According to DFT-HSE06, a film, in (001) orientation, of SrZn (thickness: approx. 12 Å) has a computed band gap of 0.00 eV.
According to DFT-HSE06, S2TeZn3 (P63mc, no. 186) has an average volume per atom of 22.8 A^3/atom.
According to SCAN+rVV10, Bi substituting for Si in CaMoSiO5 (C2/c) (1 in 4) (remark: doubtful: it includes the strain energy of another functional's geometry) has an energy of substitution of 7.45 eV.
According to DFT (LDA), the Au(Mo) defect in Mo2C (dimolybdenum carbide) (P-31m, no. 162) (sublattice concentration 1/18) has a mean density of states in a window of roughly ±0.4 eV centred on EF of 0.611 states/eV per atom.
At the DFT-r2SCAN level, Ba2Ag (P31m) shows a mean density of states in a window of roughly ±0.4 eV centred on EF of 1.149 states/eV per atom.
At the vdW-DF2 level, the (11-20) surface plane of C2SSbZr4 (P-6m2, no. 187) (5.1 Å thin film) shows a vacuum work function of 3.59 eV.
According to DFT-r2SCAN, N substituting for Ge (site 13 of 14) in SnGe14Si (P3m1) (1.79% N) has a lattice parameter a of 4.016 Å, a c of 26.31 Å, an average nearest-neighbor distance at the 4-coordinate dopant site of 2.135 Å and a lattice volume change on a per-atom basis of -1.742 %.
At the DFT-r2SCAN level, the B(C) defect in CSi7 (I-42m, no. 121) (sublattice concentration 1/8) shows a lattice parameter a of 5.183 Å, a c of 10.29 Å, an average nearest-neighbor distance at the 4-coordinate dopant site of 2.017 Å and a lattice volume change on a per-atom basis of 0.612 %.
According to DFT-HSE06, ZrTaPtGe2 (Cm) has an average volume per atom of 17.0 A^3/atom.
According to SevenNet-0 (machine-learned potential), the neutral V(Au) defect in AuNb6Rh (Pm-3, no. 200) (32-atom supercell, referenced to the pure elements) has an energy of formation of 2.81 eV.
At the HSE06@PBE level, the (100) surface plane of ordered In0.5Al0.5P0.5As0.5 (Pmn21, no. 31) (6.1 Å thin film) shows a computed band gap of 1.29 eV.
At the rev-vdW-DF2 level, a free-standing 2D crystal of ordered Hf0.75Ti0.25S0.5Se1.5 (C2, no. 5) (2 ML) (remark: doubtful: the cells may differ in a second way, such as a distortion that only some of them made, so their differences needn't come from the stated change) shows a VBM depth below vacuum of 5.77 eV.
At the DFT-HSE06 level, CrBr2 (P42/mnm) (remark: doubtful: it includes the strain energy of another functional's geometry) shows a ΔHf of -1.19 eV per atom. Experimentally, CrBr2 (monoclinic, C2/m) has a formation enthalpy of -302.1 kJ/mol, or -1.044 eV/atom (298 K).
According to DFT-HSE06, AgAl2Cu9Ni3 (Cm, no. 8) (remark: doubtful: it includes the strain energy of another functional's geometry) has a formation energy referenced to the R3m phases of NiAgCu3 and NiAlCu3 of 10.54 meV atom⁻¹.
According to DFT-PBEsol, ScTi7Mo2Al6 (C2) has a density of 4.770 g/cm³, a mean distance to the closest neighbouring atom of 2.702 Å, a lattice parameter a of 6.262 Å, a b lattice parameter of 13.05 Å, a c of 6.254 Å and a conventional unit-cell parameter β of 90.33 deg.
At the PET-OMat-S+D3(BJ) (machine-learned potential) level, the neutral Ga(In) defect (site 3 of 3) in ordered In0.375Ga0.625Se0.75S0.25 (P3m1, no. 156) (48-atom supercell, referenced to the pure elements) shows an energy of formation of -0.30 eV.
According to DFT-r2SCAN, BPd2 (Pnnm, no. 58) has a lattice parameter a of 4.698 Å, a b lattice parameter of 5.146 Å, a c of 3.148 Å, a density of 9.758 g/cm³, a mean distance to the closest neighbouring atom of 2.110 Å and a shortest interatomic distance d_min of 2.110 Å. Experimentally, it has a = 4.692, b = 5.127, c = 3.11 Å (diffraction, on the paper's own axes) and a density of 9.93 g/cm³ (orthorhombic, theoretical density from lattice).
At the DFT-PBEsol level, a film, in (001) orientation, of Al8Ir2Rh (ca. 11 Å thick, in the ordered crystal's own setting, outermost Al sites occupied by Ti) shows a mean distance to the closest neighbouring atom of 2.525 Å, an out-of-plane distance between the outermost atoms of 9.847 Å and a distance from a substituent to the closest unsubstituted atom of the slab of 2.540 Å.
At the r2SCAN+SOC level, the (11-20) surface plane of LaMg2Sn2Zn2 (R-3m, no. 166) (11.7 Å thin film) (remark: doubtful: it includes the strain energy of another functional's geometry) shows a surface formation energy of 0.66 J m⁻².
At the DFT-PBEsol level, the (010) surface of Ti3Ir2NiIn2Al (Amm2) (6.3 Å film) shows a mean density of states in a window of roughly ±0.2 eV centred on EF of 1.073 states/eV per atom.
According to DFT-PBEsol, the (10-11) surface plane of AsTe2 (P-3m1, no. 164) (15.0 Å thin film) (remark: doubtful) has a mean density of states in a window of roughly ±0.2 eV centred on EF of 0.492 states/eV per atom.
According to DFT-HSE06, a film, in (010) orientation, of Ba3Cu2O5 (ca. 8 Å thick, in the ordered crystal's own setting, outermost Ba sites occupied by Ca) has an E_vac − E_CBM of 3.02 eV.
According to r2SCAN+rVV10+SOC, the neutral Mo(Ti) defect (site 3 of 3) in MoTi5Zn4 (P4/mmm, no. 123) (40 atoms/cell) has a mean density of states in a window of roughly ±0.4 eV centred on EF of 0.721 states/eV per atom.
At the PBEsol+DMFT level, CaPd3Al2 (P6/mmm) shows a computed band gap of 0.00 eV.